Simulation summary

When HfSbS$_{4}$ (No. 12) is calculated with r2SCAN+D3(BJ), the volume per atom is 23 Å³/atom.
When Al is calculated with DFT (PBEsol), the volume per atom is 16 Å³/atom. As measured, it has a volume of 16.60 Å³/atom (diffraction).
We ran DFT (PBEsol) on ZrSnSi$_{2}$O$_{8}$ (No. 82) (+1.5% biaxial strain in the (001) plane) and found that its onset of the high-absorption region (α ≥ 10/μm) is 3.600 eV, its reflectivity at 589 nm is 14.82 %, its optical constant n at 589 nm is 2.252, its extinction coefficient at 589 nm is 0.000, its optical constant n at 193 nm is 2.575 and its extinction coefficient at 193 nm is 0.648.
When Hf$_{5}$C$_{4}$O (No. 166) (-1% uniaxial strain along [11-20]) is calculated with PET-MAD-S 1.6 (machine-learned potential), the volume per atom is 12 Å³/atom.
We ran DFT (r2SCAN) on Sr$_{2}$CaGa$_{2}$As$_{4}$ (No. 12) (-1.2% biaxial strain in the (001) plane) and found that its elastic strain energy is 2.463 meV per atom and its mean in-plane normal stress in the tension-positive convention is -1.266 GPa.
When LiTaS$_{3}$ (No. 62) is calculated with MACE-MPA-0+D3(BJ) (machine-learned potential), the volume per atom is 18 Å³/atom.
When Nb5Ni (Cmmm) (+1% uniaxial strain along [001]) is calculated with DFT (r2SCAN), the volume per atom is 17 Å³/atom. When unstrained Nb5Ni (Fd-3m) is measured, the volume is 16.44 Å³/atom (diffraction).
When BaSrTi$_{2}$O$_{6}$ (No. 99) (+1.6% biaxial strain in the (001) plane) is calculated with DFT (r2SCAN), the volume per atom is 13 Å³/atom.
When HfNiAl (No. 189) (-1.2% uniaxial strain along [1-100]) is calculated with DFT (PBEsol), the DOS within ~0.2 eV of E$_{F}$ is 0.461 states/eV per atom and the uniaxial stress (tension positive) is -1.000 GPa.
When GdNaS$_{2}$ (No. 166) is calculated with hybrid DFT (HSE06), the total magnetic moment per atom is 1.8 μ_B/atom. When it is measured, the saturation moment per atom is 1.8 μB (powder, 0.5 K, SQUID magnetometry).
When La$_{2}$Y$_{2}$O$_{4}$I$_{3}$Br (No. 107) (on the lattice of La2Bi2O4I3Br) is calculated with GW (G0W0@HSE06), the calculated direct gap E$_{g}$,dir is 5.643 eV.
When beta-PbO (Pbcm) is calculated with LAK, the onset of the high-absorption region (α ≥ 10/μm) is 3.080 eV, the reflectivity at 589 nm is 20.81 %, the optical constant n at 589 nm is 2.678, the extinction coefficient at 589 nm is 0.000, the optical constant n at 193 nm is 1.935 and the extinction coefficient at 193 nm is 1.494. In experiments on PbO (Pbcm), the refractive index is 2.51 (massicot, at 589 nm).
We ran OFR2 on LaCuAg$_{3}$Si$_{2}$ (No. 38) (remark: doubtful: it includes the strain energy of another functional's geometry) and found that its formation energy per atom is -0.3 eV atom⁻¹.
When ZrSiO4 (Cmmm) is calculated with WC, the volume per atom is 10 Å³/atom. Experimentally, ZrSiO4 (I41/amd) has a volume of 10.91 Å³/atom (diffraction).
We ran DFT (r2SCAN) on Lu$_{3}$IrO (No. 167) and found that its length of lattice vector a is 6.465 Å, its unit-cell parameter c is 15.49 Å, its mass per unit volume is 13.03 g cm⁻³ and its average distance from each atom to its closest neighbor is 2.404 Å.
We ran rMS-RPBEl on In2Al2PAs3 (Cmmm) and found that its reflectivity at 589 nm is 50.38 %, its optical constant n at 589 nm is 5.062, its optical constant n at 193 nm is 1.095 and its extinction coefficient at 193 nm is 2.473.
We ran evGW@r2SCAN on Ag2PbSiO4 (I-4) and found that its calculated energy gap is 2.6 eV.
When Rb3Ag3As2 (R-3m) is calculated with PET-OMat-S (machine-learned potential), the K$_{0}$ is 19 GPa.
When PbOsF$_{6}$ (No. 166) is calculated with hybrid DFT (HSE06), the highest spin moment of any atom is 1.239 Bohr magnetons.
When Ge4SnSTe4 (R-3m) (at 2 GPa) is calculated with DFT (r2SCAN), the dilatation ΔV/V is -3.505 %.
We ran DFT (PBEsol) on WNb$_{2}$MoAs$_{4}$ (No. 25) and found that its DOS within ~0.2 eV of E$_{F}$ is 0.464 states/eV per atom.
When YLuTa$_{2}$N$_{4}$O$_{2}$ (No. 42) is calculated with DFT (r2SCAN), the mass per unit volume is 9.735 g cm⁻³, the average distance from each atom to its closest neighbor is 2.087 Å, the length of lattice vector a is 7.691 Å, the b is 7.758 Å, the unit-cell parameter c is 8.163 Å and the mean Y-site bond distance (CN = 8) is 2.588 Å.
When NbSn2PtTe7Se (Pm) is calculated with hybrid DFT (HSE06), the calculated energy gap is 0.0 eV.
When TiCoAl (No. 189) is calculated with WC, the total magnetic moment per atom is 0.0 μ_B/atom.